DFT results

## Ga2SiS (space group I-42d), [100] axis strained uniaxially by +2%
r²SCAN results
remark: without LO-TO splitting
highest phonon wavenumber at q = 0 (without LO–TO splitting): 408 1/cm

## Sn2OH2 (space group C2/m)
vdW-DF results
remark: without LO-TO splitting
highest phonon wavenumber at q = 0 (without LO–TO splitting): 1251 1/cm

## InGaO3 (space group Cmc21), [100] axis strained uniaxially by -1.5%
rVV10 results
remark: without LO-TO splitting
highest phonon wavenumber at q = 0 (without LO–TO splitting): 675 1/cm

## Sr4ZnO5 (space group I4/mmm)
rigid-ion Morse (force field) results
remark: without LO-TO splitting
highest phonon wavenumber at q = 0 (without LO–TO splitting): 644 1/cm

## Mg2LuNbO6 (space group R3)
r²SCAN results
remark: without LO-TO splitting
highest phonon wavenumber at q = 0 (without LO–TO splitting): 751 1/cm

## NaInSnF6 (space group P312)
SevenNet-0 (machine-learned potential) results
remark: without LO-TO splitting
highest phonon wavenumber at q = 0 (without LO–TO splitting): 511 1/cm

## Cd3BiClI2 (space group Pm)
GGA-PBEsol results
remark: without LO-TO splitting
highest phonon wavenumber at q = 0 (without LO–TO splitting): 194 1/cm

## HgZn4STe4 (space group R3m), uniaxial strain ∥ [1-100]: +1%, transverse dimensions constant
r²SCAN results
remark: without LO-TO splitting
highest phonon wavenumber at q = 0 (without LO–TO splitting): 303 1/cm

## ZrSn2S4Se2 (space group Cm), -0.75% biaxial strain in the (010) plane
rVV10 results
remark: without LO-TO splitting
highest phonon wavenumber at q = 0 (without LO–TO splitting): 314 1/cm

## TlAsS2 (space group R3m)
HSE results
remark: without LO-TO splitting
highest phonon wavenumber at q = 0 (without LO–TO splitting): 285 1/cm

## N (space group P63/mmc)
MACE-MPA-0+D3(BJ) (machine-learned potential) results
remark: without LO-TO splitting
highest phonon wavenumber at q = 0 (without LO–TO splitting): 2417 1/cm
experiment: N2 (Pa-3): highest zone-centre phonon = 2328 cm⁻¹ (Raman)

## SrCa3Ge2O8 (space group Pm)
HSE results
remark: without LO-TO splitting
highest phonon wavenumber at q = 0 (without LO–TO splitting): 696 1/cm

## Pb3CdTe4 (space group C2/m)
PET-OMAD-S (machine-learned potential) results
remark: without LO-TO splitting
highest phonon wavenumber at q = 0 (without LO–TO splitting): 111 1/cm

## MoCu2Ni (space group P4/mmm), on the lattice of MoRu2Ni
r²SCAN results
remark: without LO-TO splitting
highest phonon wavenumber at q = 0 (without LO–TO splitting): 234 1/cm

## Ba2IrZnN (space group P4/mmm), [110] axis strained uniaxially by -1%
MACE-MPA-0 (machine-learned potential) results
remark: without LO-TO splitting
highest phonon wavenumber at q = 0 (without LO–TO splitting): 450 1/cm

## Ba2Zn2PSbF2 (space group P4mm)
PET-MAD-S 1.6 (machine-learned potential) results
remark: without LO-TO splitting
highest phonon wavenumber at q = 0 (without LO–TO splitting): 291 1/cm